DFT (PBEsol) predicts that rutile-type PdF2 has a density of states within about 0.2 eV of the Fermi energy of 0.764 states/eV per atom.
DFT (PBEsol) predicts that an ordered Ge0.25Si0.75(100) slab (Fmm2) (9.7 Å thick hydrogen-passivated film) has an EA of 3.72 eV.
In the lab, BeO (P42/mnm) shows a = 4.75, c = 2.74 Å (β, high-temperature phase, prepared at 2100 C, X-ray diffraction) and a density of 2.69 g/cm³ (β, tetragonal, theoretical density, high-temperature phase). DFT (PBEsol) predicts that BeO (P42/mnm) has a unit-cell edge length a of 4.614 Å, a unit-cell parameter c of 2.690 Å, a density of 2.901 g/cm3, a mean nearest-neighbour distance of 1.618 Å and a min. internuclear distance of 1.618 Å.
As measured, bulk AlP (zincblende, F-43m) has a smallest direct gap of 3.63 eV (4 K, optical). HSE06@PBE predicts that a wurtzite AlP(10-10) slab (16.7 Å thick) has a calculated lowest direct band-gap energy E_dir of 2.693 eV.
DFT (PBEsol) predicts that an ordered Zr0.5Ti0.5Si2(001) slab (C2/m) (14.4 Å thick) has a density of states within about 0.2 eV of the Fermi energy of 0.253 states/eV per atom.
DFT (PBE) predicts that InGaN2 (C2/m) has an average electron effective mass of 0.27 m_e.
DFT-LDA predicts that the (11-20) surface of AgGaO2 (P3m1) (7.7 Å film) has a mean nearest-neighbour distance of 1.907 Å, a geometric slab thickness excluding atomic radii of 6.994 Å and a min. internuclear distance of 1.775 Å.
DFT (PBEsol) gives a neutral Cu interstitial in Al3P2As (P3m1) (24-atom cell) (remark: doubtful) a total magnetization of the cell of 0.002 Bohr magnetons and a maximum spin magnetic moment on a single atom of 0.000 Bohr magnetons.
Experimentally, bulk HfSe2 (1T, P-3m1) has a smallest direct gap of 2.02 eV (reflectivity). revPBE predicts that an atomically thin sheet of CdI2-type HfSe2 (3-layer-thick film) has a calculated lowest direct band-gap energy E_dir of 1.526 eV.
In the lab, GaSb (F-43m) shows a bulk modulus of 57 GPa. DFT (PBEsol) gives zinc blende GaSb (remark: doubtful: the k-mesh, or the interpolation on it, may be too coarse) a K_0 of 44 GPa.
DFT (PBE) gives the (100) surface of NiFe (C2/m) (8.2 Å film) a surface energy of 2.02 J/m².
DFT (PBE) predicts that a VZrC2(10-10) slab (R-3m) (3.6 Å thick) (remark: doubtful: it includes the strain energy of another functional's geometry) has a surface energy of 2.59 J/m².
DFT-LDA predicts that an ordered Ge0.5Si0.5O2(100) slab (P-421m) (6.5 Å thick) has an EA of 5.63 eV.
DFT (PBEsol) gives a thin (110)-oriented layer of Sn4Pd (~8 Å thick, outermost Sn replaced by Ge) (remark: doubtful) a density of states within about 0.2 eV of the Fermi energy of 0.432 states/eV per atom.
PBE0@PBE gives the (100) surface of Si2CN4 (Aea2) (13.8 Å film) a VBM depth below vacuum of 7.86 eV.
WC predicts that an ordered Mg0.5Cd0.5Te(11-20) slab (P3m1) (4.6 Å thick) has an EA of 2.83 eV.
r²SCAN+rVV10 gives a NiCo(11-20) slab (R-3m) (3.7 Å thick) a density of states within about 0.2 eV of the Fermi energy of 1.027 states/eV per atom and a maximum spin magnetic moment on a single atom of 2.067 Bohr magnetons.
DFT (PBE) predicts that a Fe dopant on a Pd site in AuPd (R-3m) (1 of 16 replaced) has a unit-cell edge length a of 2.871 Å, a unit-cell parameter c of 13.87 Å, a mean dopant-site bond length (CN = 12) of 2.827 Å and a relative variation of the volume per atom of -0.403 %.
PET-OMat-S (machine-learned potential) predicts that ordered MnS0.5Se0.5 (P3m1) (remark: not the ground state) has a formation energy per atom of -0.44 eV per atom.
DFT (PBEsol) predicts that a sheet of Nb3MoS8 (R3m) (2 layers) has a density of states within about 0.2 eV of the Fermi energy of 0.649 states/eV per atom.
DFT (PBEsol) predicts that Y2Sc3N5 (I4/mmm) has a frequency of the lowest Γ-point optical mode (negative values denote imaginary frequencies) of 117.7 cm^-1.
r2SCAN meta-GGA predicts that a Si dopant on a Sn site in SnAlSrH (P3m1) (1 of 9 replaced) has a substitutional energy of 0.21 eV.
DFT (PBE) predicts that a neutral Ge vacancy (next to 4 Si) in Ge2Si3 (Cm) (30-atom cell) has a calculated gap between the highest occupied and lowest unoccupied levels of 0.000 eV.
DFT-LDA predicts that an Al2NiRu(110) slab (P4/mmm) (4.2 Å thick) (remark: doubtful: it includes the strain energy of another functional's geometry) has a surface energy of 2.60 J/m².